First-principles data

strontium iodide (SrI2) [P-3m1] was studied in r2SCAN+rVV10, where its energy of formation equals -1.9 eV/atom. In the lab, SrI2 (Pbca) shows a formation enthalpy of -135.5 kcal/mol (298 K).

Within HSE06 hybrid DFT, VSiO3 [R-3] is found to have a largest atomic moment of 2.12 μB, a magnetisation of 0.00 T and a lead of parallel spins over the best other order of -364 meV per magnetic atom.

Pb2FeRuO6 [C2/m] was studied in r2SCAN meta-GGA, where its volume equals 12 Å³/atom.

Ca2Ru2O7 [Fd-3m] was studied in r2SCAN, by a search for non-collinear orders, where its net moment with spins free to turn equals 0.00 μB per formula unit.

Within G0W0 with the Bethe-Salpeter equation (from r2SCAN), InAl4N5 [P2_1] is found to have a calculated optical gap by G0W0 and the Bethe-Salpeter equation of 4.57 eV, an energy of the lowest direct exciton by G0W0 and the Bethe-Salpeter equation of 4.57 eV and a calculated binding energy of the exciton that the optical gap counts of 0.18 eV. Experimentally, Al0.8In0.2N (alloy, P63mc) has a band gap of 4.24 eV (film, along c, 300 K, spectroscopic ellipsometry).

Mn2BeSi3 [P4/mmm] was studied in r2SCAN meta-GGA, where its energy of formation equals -0.2 eV/atom.

Li2AlV3S8 [C2/m] was studied in r2SCAN meta-GGA, where its net moment equals 0.3 μB/atom.

YTi3N5 [Pnna] was studied in r2SCAN meta-GGA, where its energy of formation equals -1.8 eV/atom.

Within r2SCAN+U, MnO2 [I4/m] is found to have a shear modulus of 51 GPa and a Young's modulus of 136 GPa.

Within r2SCAN meta-GGA, the (010) surface plane of NbV2S [Cmcm] is found to have a work function of 4.3 eV.

Within r2SCAN meta-GGA, aluminum tantalate (AlTaO4) [I4_1/a] is found to have a bulk modulus of 257 GPa.

Zn4MnFe3O8 [P1] was studied in r2SCAN+U, where its volume equals 12 Å³/atom.

Within r2SCAN meta-GGA, Zr5Ga2Sb2 [Cmce] is found to have a density of 7.15 g/cm³, an energy above competing phases of 26 meV/atom, a cohesive energy of 5.15 eV/atom and a states at Fermi level of 0.70 per eV per atom.

MgSb5 [P3m1] was studied in r2SCAN+rVV10, where its volume equals 30 Å³/atom.

The (110) surface plane of Fr4SnTe4 [P-42_1c] was studied in r2SCAN+rVV10 (remark: perhaps lowered by a distortion), where its surface energy equals 0.2 J/m2.

rutile MoO2 [P42/mnm] was studied in r2SCAN+U, where its energy of formation equals -2.1 eV/atom. In the lab, it shows a formation enthalpy of -130 kcal/mol (tetragonal, TiO2 type, 298 K).

Within r2SCAN, quasi-harmonic to first order, RbRaAs [F-43m] is found to have a mean linear thermal expansion at 300 K by r2SCAN of 18.6 10⁻⁶/K, a mean Grüneisen parameter at 300 K by r2SCAN of 1.26 and a thermal pressure coefficient at 300 K by r2SCAN of 1.16 MPa/K.

Sr2Mo2O5 [C2/c] was studied in r2SCAN meta-GGA, where its volume equals 14 Å³/atom.

YNiTiS5 [R3] was studied in r2SCAN+rVV10, where its energy of formation equals -1.4 eV/atom.

CaCoNi2 [R-3m] was studied in r2SCAN meta-GGA, where its density equals 6.15 g/cm³, its energy above competing phases equals 68 meV/atom, its cohesive energy equals 4.05 eV/atom and its states at Fermi level equals 0.79 per eV per atom.

Within r2SCAN+rVV10, NiAs-type cobalt monoantimonide is found to have a volume of 17 Å³/atom. In the lab, CoSb (P63/mmc) shows a volume of 17.03 Å³/atom (diffraction).

CaMg3Nb5 [Pmma] was studied in r2SCAN meta-GGA, where its density equals 4.96 g/cm³, its energy above competing phases equals 68 meV/atom, its cohesive energy equals 4.35 eV/atom and its states at Fermi level equals 0.99 per eV per atom.

Within GGA-PBEsol, NiPd8B [C2/m] is found to have an energy of formation of -0.1 eV/atom.

Within HSE06 fit to orders, alpha-manganese(II,III) oxide (transition: Néel) is found to have a Curie-Weiss temperature by the fit to orders in HSE06 of -332 K. As measured, it has a Curie-Weiss temperature of -663 K (fitted between 500 and 600 K, from the magnetic susceptibility, on a polycrystal).